DFT results

Q: What does DFT (PBEsol) give for orthorhombic Hf₅ZrZn₂O₂ (space group Amm2, no. 38) (at 8 gigapascals)?
A: The computed electronic band gap is 0.00 eV.

Q: What does DFT (PBEsol) give for PtFe15 (space group Pm-3m)?
A: The electronic density of states near the Fermi level (within about 0.4 eV) is 0.903 states/eV per atom, the spin polarization P close to the Fermi level is 16.40 % and the largest on-site spin moment is 2.361 μ_B.

Q: What does evGW@r2SCAN give for monoclinic C₁₄H₈Se₂ (space group P2₁/c, no. 14) (at 6 gigapascals)?
A: The computed direct band gap is 3.925 eV.

Task: estimate the MACE-MPA-0 (machine-learned potential) result for monoclinic SrAuSe₂ (space group C2/m, no. 12).
Answer: volume 28.3 Å³/atom

Task: estimate the MS2 result for PTeSe3 (space group P21/m) (at 6 GPa).
Answer: reflectance R at λ = 589 nm 43.53 %, index of refraction n for 589 nm light 2.928, extinction coefficient at 589 nm 2.305, index of refraction n for 193 nm light 1.142 and extinction coefficient at 193 nm 2.303

Q: What does DFT (PBEsol) give for orthorhombic GaAl₃P₂As₂ (space group Amm2, no. 38) ((010)-plane biaxial strain: -1.6%)?
A: The computed electronic band gap is 1.01 eV.

Task: estimate the DFT-LDA result for ZrNi2Ge (space group P63/mmc).
Answer: electronic density of states near the Fermi level (within about 0.2 eV) 0.723 states/eV per atom

In the lab, unstrained CdGeP2 (I-42d) shows a band gap of 1.8 eV.
Q: What does M06-SX give for chalcopyrite CdGeP₂ (space group I-42d, no. 122) ((001)-plane biaxial strain: +3%)?
A: The computed direct band gap is 1.550 eV.

Task: estimate the PET-OMat-S (machine-learned potential) result for orthorhombic Co₅RuAl₆ (space group Cmmm, no. 65).
Answer: GH 114.4 GPa, Hill Young's modulus EH 283.5 GPa, ν_VRH 0.239, longitudinal wave velocity of the polycrystalline aggregate 7.186 km/s, polycrystalline transverse sound velocity 4.210 km/s and θD from the mean sound velocity 607.8 K

Task: estimate the r2SCAN meta-GGA result for orthorhombic In₄SeS (space group Amm2, no. 38) ((001)-plane biaxial strain: +1.5%).
Answer: computed electronic band gap 0.00 eV

Task: estimate the DFT (PBEsol) result for hexagonal Ti₆RuTeSe (space group P-62c, no. 190).
Answer: longitudinal wave velocity of the polycrystalline aggregate 5.790 km/s, polycrystalline transverse sound velocity 3.047 km/s and θD from the mean sound velocity 398.3 K

In the lab, C10H8 (P21/c) at ambient pressure shows a volume of 9.51 Å³/atom (293 K, diffraction).
Q: What does HSE06+D3 give for monoclinic C₁₀H₈ (space group P2₁/c, no. 14) (at 1.5 gigapascals)?
A: The volume is 8.6 Å³/atom.

Task: estimate the r2SCAN+rVV10 result for matlockite-type PbFBr.
Answer: incompressibility 49 GPa

Task: estimate the HSE03 result for monoclinic In₂NP (space group Cm, no. 8).
Answer: computed electronic band gap 0.00 eV

Task: estimate the PET-OMAD-S (machine-learned potential) result for Sb2AlP2As (space group I4/mmm) (remark: without LO-TO splitting).
Answer: highest phonon wavenumber at q = 0 (without LO–TO splitting) 224 1/cm

Q: What does WC give for a 2D sheet of TaS₂ (+1.2% in-plane uniaxial strain perpendicular to the shortest lattice vector)?
A: The workfunction is 6.06 eV.

Task: estimate the HSE06 hybrid DFT result for famatinite-type Cu₃AsSe₄ ((110)-plane biaxial strain: +1.5%).
Answer: electronic density of states near the Fermi level (within about 0.2 eV) 0.069 states/eV per atom

Q: What does LDA+SOC give for rhombohedral Co₄NiCu₃ (space group R-3m, no. 166) (at 7.5 gigapascals)?
A: The magnetization M is 0.76 μ_B/atom.

Task: estimate the r2SCAN meta-GGA result for rhombohedral Nb₃Ru₄Al (space group R-3m, no. 166) (remark: doubtful: the average over energy may be far from the value at the Fermi level itself, and can even change the other way).
Answer: electronic density of states near the Fermi level (within about 0.2 eV) 0.873 states/eV per atom

Q: What does DFT (PBEsol) give for tetragonal CsRbK₂Ca₄Bi₄ (space group I4mm, no. 107) (lattice parameters set to CsRbK₂Ca₄Sb₄ values)?
A: The computed electronic band gap is 1.13 eV.

Task: estimate the HSE12s result for tetragonal Ta₂PdSb₃ (space group P-4m2, no. 115).
Answer: computed electronic band gap 0.00 eV

Q: What does TM give for hexagonal Zr₃InN₂ (space group P6₃/mmc, no. 194) (at 8 gigapascals)?
A: The electronic density of states near the Fermi level (within about 0.4 eV) is 0.471 states/eV per atom.

Task: estimate the DFT (PBEsol) result for CaAuGa3 (space group I4mm).
Answer: formation energy per atom -0.54 eV per atom

Task: estimate the vdW-DF3-opt2 result for orthorhombic PbHgSe₂ (space group Amm2, no. 38) (at 2 gigapascals).
Answer: electronic density of states near the Fermi level (within about 0.2 eV) 0.343 states/eV per atom and Fermi-surface average of vF 4.221 10⁵ m/s